Calculated properties

According to LDA, a sheet of SnZrTaSe6 has a DOS near EF (about ±0.2 eV) of 0.259 states/eV per atom.
According to LAK, CrFeB8 in P2/m ((001)-plane biaxial strain: -2.4%) (remark: doubtful: the average over energy may be far from the value at the Fermi level itself, and can even change the other way) has a DOS near EF (about ±0.2 eV) of 0.111 states/eV per atom.
At the vdW-DF2 level, NiAs-type NbS (remark: doubtful: it relaxed to a cell whose proportions differ from the given one's by over 8%) shows a DOS near EF (about ±0.2 eV) of 1.369 states/eV per atom and a mean magnitude of the group velocity on the Fermi surface of 2.794 10⁵ m/s.
According to PBE, Ni3Sn4 in C2/m (+1.6% biaxial strain in the (010) plane) has a DOS near EF (about ±0.2 eV) of 0.460 states/eV per atom, an elastic strain energy of 3.960 meV per atom and a direction-averaged in-plane stress σip (positive for tension) of 2.044 GPa.
At the LDA level, CaTlBi in F-43m (remark: doubtful) shows a DOS near EF (about ±0.2 eV) of 0.460 states/eV per atom.
At the PBEsol level, PbSiGe2 in P3m1 (on the lattice of SnSiGe2) shows a DOS near EF (about ±0.2 eV) of 0.194 states/eV per atom and a mean magnitude of the group velocity on the Fermi surface of 4.182 10⁵ m/s.
According to WC, FePdNi2 in R3m has a DOS near EF (about ±0.2 eV) of 1.194 states/eV per atom, a mean magnitude of the group velocity on the Fermi surface of 2.680 10⁵ m/s, a spin polarization near EF of -66.88 % and a largest atomic spin magnetic moment of 2.715 μ_B.
According to LAK, fluorite-type CoSi2 in Fm-3m (at 1.5 GPa) has a DOS near EF (about ±0.2 eV) of 0.324 states/eV per atom and a mean magnitude of the group velocity on the Fermi surface of 7.802 10⁵ m/s.
At the LDA level, NaCl-type ScSe shows a DOS near EF (about ±0.2 eV) of 0.557 states/eV per atom, a mean magnitude of the group velocity on the Fermi surface of 6.995 10⁵ m/s, a Hill shear modulus of 49.54 GPa, a Young's modulus E in the Hill approximation of 127.4 GPa, an elastic constant C11 of 245.3 GPa and an elastic constant C12 of 26.24 GPa.
According to PBEsol, ZrMo2IrSi4 in Pm has a DOS near EF (about ±0.2 eV) of 0.676 states/eV per atom, a spin polarization near EF of -3.04 % and a largest atomic spin magnetic moment of 0.371 μ_B.
At the PBEsol level, Sn3Si in R3m shows a DOS near EF (about ±0.2 eV) of 0.072 states/eV per atom.
At the r2SCAN level, InTe2 in P-3m1 (-1% biaxial strain in the (001) plane) shows a DOS near EF (about ±0.2 eV) of 0.555 states/eV per atom.
According to PBE, RuO2 in P42/mnm (at 3 GPa) has a DOS near EF (about ±0.2 eV) of 0.584 states/eV per atom, a directionally averaged bare plasma frequency of 3.517 eV, a ħω_p,ab of 3.513 eV, an unscreened plasma frequency along c of 3.523 eV, a ⟨ρλ⟩ (orientational average) of 12.09 10⁻¹⁶ Ω m² and a bulk resistivity × MFP, basal plane of 12.37 10⁻¹⁶ Ω m². In the lab, RuO2 (P42/mnm) shows a plasma energy of 3.16 eV (in the basal plane, for light polarised along a, at 10 K and at room temperature, from optical reflectivity, on a single crystal). In the lab, RuO2 (P42/mnm) at ambient pressure shows a plasma energy of 5.22 eV (Drude term of Drude-Lorentz fit, bulk).
According to RPBE, GeBi2Te4 in R-3m (remark: doubtful) has a DOS near EF (about ±0.2 eV) of 0.272 states/eV per atom.
At the rSCAN level, Cu in Fm-3m shows a DOS near EF (about ±0.2 eV) of 0.282 states/eV per atom and a mean magnitude of the group velocity on the Fermi surface of 11.55 10⁵ m/s.
According to r2SCAN+rVV10, WP2 in C2/m has a DOS near EF (about ±0.2 eV) of 0.260 states/eV per atom.
According to PW91, VAsH in P3m1 (at the lattice parameters of VAsF) has a DOS near EF (about ±0.2 eV) of 0.458 states/eV per atom.
At the r2SCAN level, HgGeO3 in R32 (remark: doubtful) shows a DOS near EF (about ±0.2 eV) of 0.014 states/eV per atom.
At the PBE+D3(BJ) level, CdCu3S3Se in Amm2 shows a DOS near EF (about ±0.2 eV) of 0.800 states/eV per atom.
At the PBE level, Ta2NbC3 in P-6m2 shows a DOS near EF (about ±0.2 eV) of 0.840 states/eV per atom.
At the PBEsol level, rock-salt HfN in Fm-3m shows a DOS near EF (about ±0.2 eV) of 0.315 states/eV per atom and a mean magnitude of the group velocity on the Fermi surface of 10.61 10⁵ m/s.
According to PBE, HfCrN2 in P-6m2 has a DOS near EF (about ±0.2 eV) of 0.478 states/eV per atom, a mean magnitude of the group velocity on the Fermi surface of 2.802 10⁵ m/s, a spin polarization near EF of 34.05 % and a largest atomic spin magnetic moment of 2.027 μ_B.
At the PBEsol level, PdAuAgSn in R-3m shows a DOS near EF (about ±0.2 eV) of 0.328 states/eV per atom.
At the r2SCAN level, Mn3Ni3Sn2 in Pm (under uniaxial strain of -1.2% in the [100] direction) shows a DOS near EF (about ±0.2 eV) of 0.515 states/eV per atom, a spin polarization near EF of -9.18 % and a largest atomic spin magnetic moment of 3.758 μ_B.
At the LDA level, CaAl2Ge2 in P-3m1 shows a DOS near EF (about ±0.2 eV) of 0.121 states/eV per atom.
At the RPBE level, W7Nb in C2/m shows a DOS near EF (about ±0.2 eV) of 0.407 states/eV per atom.
At the PBEsol level, ZnSiN2 in P-6m2 (remark: doubtful) shows a DOS near EF (about ±0.2 eV) of 0.091 states/eV per atom.
At the r2SCAN level, famatinite Cu3SbS4 ((100)-plane biaxial strain: -3%) shows a DOS near EF (about ±0.2 eV) of 0.135 states/eV per atom, an elastic strain energy of 9.905 meV per atom and a direction-averaged in-plane stress σip (positive for tension) of -2.688 GPa.
According to LDA, ordered Hf0.2Zr0.8N in R-3m (+2% (0001) biaxial strain, out-of-plane dimension fixed) has a DOS near EF (about ±0.2 eV) of 0.353 states/eV per atom.
According to PBEsol, AuAlTe2 in P3m1 has a DOS near EF (about ±0.2 eV) of 0.273 states/eV per atom and a mean magnitude of the group velocity on the Fermi surface of 3.215 10⁵ m/s.
According to PBE+D3(BJ), Au4GaPb in R3 (at 12 GPa) has a DOS near EF (about ±0.2 eV) of 0.292 states/eV per atom.
At the PBEsol level, NbVN2 in Pmm2 ((001)-plane biaxial strain: +2.25%) shows a DOS near EF (about ±0.2 eV) of 0.126 states/eV per atom, an elastic strain energy of 21.84 meV per atom and a direction-averaged in-plane stress σip (positive for tension) of 15.70 GPa.